Benchmark for Eu2Au3In4 (P-62m)

Volume: calculated: r2SCAN meta-GGA 24.45 Å³/atom | expt.: 24.29 Å³/atom (diffraction)